InAgO (Cmme) was studied in GGA-PBE, where its mean atomic volume equals 20.8 Å^3/atom. Measurements on unstrained RhSi (P21/c) find a volume of 13.04 Å³/atom (diffraction). rhodium monosilicide (P21/c) (under biaxial strain of -1.5% in the (001) plane) was studied in PET-OMAD-S (machine-learned potential), where its mean atomic volume equals 12.9 Å^3/atom.